First-principles data

Compound & Symmetry & System & Functional & Remark & Result & measured \\
\hline
La$_{4}$FeRu$_{3}$Si$_{4}$ & #121 & in the La$_{4}$Mn$_{3}$FeSi$_{4}$ lattice & PW91 & - & computed band gap 0.0 eV & - \\
ordered Si$_{0.5}$Sn$_{0.5}$ & #8 & uniaxial [010] strain of +1.5%, laterally clamped & r2SCAN & - & mean distance to the nearest neighbour 2.503 Å; shortest distance from Sn to its first shell of neighbours 2.607 Å; longest distance from Sn to its first shell of neighbours 2.830 Å & - \\
Hf$_{2}$ZrO$_{6}$ & #139 & under 4 GPa pressure & HSE06@PBE & - & computed band gap 5.5 eV & - \\
AuInAl & #216 & - & PBE & - & energy of formation -0.2 eV/atom & - \\
PbCdS2 & P4/mmm & - & PBE & - & energy of formation -0.5 eV/atom & - \\
WSiC2 & Cm & -0.5% uniaxial strain along [100] & PET-OMAD-S (machine-learned potential) & - & energy relative to the unstrained cell 0.240 meV/atom; uniaxial stress, positive in tension -1.302 GPa & - \\
Pb$_{2}$TiSnO$_{6}$ & #123 & - & PBE & doubtful & mean electron mass 0.76 m_e & - \\
Ba$_{2}$LaCr$_{3}$O$_{9}$ & #5 & - & r2SCAN & - & largest spin moment on one atom 2.640 μB & - \\
Mo2SSe3 & Pmn21 & -2.4% biaxial strain in the (001) plane & HSE06 & - & computed band gap 1.5 eV & - \\
RuNiAl$_{2}$ & #123 & +1.5% [100]/[001] shear strain & MACE-MPA-0 (machine-learned potential) & - & lowest optical phonon at the zone centre (negative if imaginary) 150.6 cm⁻¹ & - \\
ordered Ga$_{1.5}$Al$_{0.5}$O$_{3}$ & #8 & -0.5% equibiaxial strain in (010) & HSE06@PBE & - & computed smallest direct gap 4.573 eV & Ga1.5Al0.5O3 (alloy, monoclinic beta, C2/m): band gap = 5.15 eV (film, XPS energy loss onset) \\
tetragonal ZrO$_{2}$ & - & -4.5% equibiaxial strain in (100) & PBE & doubtful & hole mass (harmonic mean over directions) 1.286 m_e & - \\
Ca$_{2}$BiTaO$_{6}$ & #87 & - & LDA & - & computed band gap 2.3 eV & - \\
Ba$_{5}$Bi$_{3}$ & #193 & +1% [1$\bar{1}$00] uniaxial strain & PBEsol & - & lattice constant a 10.24 Å; lattice constant c 7.750 Å; density 6.234 g/cm³; mean distance to the nearest neighbour 3.543 Å; shortest distance from Bi to its first shell of neighbours 3.488 Å; longest distance from Bi to its first shell of neighbours 4.498 Å & unstrained Ba5Bi3 (Mn5Si3 type, P63/mcm): a = 10.13, c = 7.79 Å (X-ray diffraction), density = 6.31 g/cm³ (X-ray diffraction) \\
V$_{2}$O$_{5}$ & #139 & in the Ta$_{2}$O$_{5}$ lattice & LDA & - & density of states within about 0.2 eV of the Fermi level 0.397 states/eV per atom & - \\
GeBiSbSe$_{4}$ & - & freestanding sheet, isotropic in-plane strain of +1.2% & LDA & - & energy relative to the unstrained cell 2.106 meV/atom; mean in-plane stress, positive in tension 1.463 N/m & - \\
MgYAuPb & F-43m & +1% biaxial strain in the (001) plane & SevenNet-0 (machine-learned potential) & - & volume 24 Å³/atom & - \\
BaHI & #129 & +2.25% [100]/[001] shear strain & LDA (VWN) & - & hole mass (harmonic mean over directions) 0.651 m_e & - \\
CsSrFeO$_{3}$ & #64 & - & PBE+U & - & lattice constant a 5.961 Å; lattice constant b 11.73 Å; lattice constant c 12.71 Å & - \\
FeNi$_{2}$TeO$_{6}$ & #146 & - & PBE & not the ground state & net moment 0.8 μB/atom & - \\
La2FeVS6 & Fm-3m & - & SevenNet-0 (machine-learned potential) & - & volume 19 Å³/atom & - \\
InFe3O6 & R3 & +2% biaxial strain in the (0001) plane & PBEsol & - & largest spin moment on one atom 3.781 μB; mean in-plane stress, positive in tension 6.513 GPa & - \\
α-Ca & - & under 4 GPa pressure & SCAN & - & density of states within about 0.2 eV of the Fermi level 1.105 states/eV per atom; mean Fermi velocity 3.556 10⁵ m/s; Drude plasma energy (mean over directions) 3.780 eV; resistivity times mean free path, ρλ (mean over directions) 13.54 10⁻¹⁶ Ω m² & - \\
TiZrCN & R3m & - & r2SCAN & - & volume 11 Å³/atom & - \\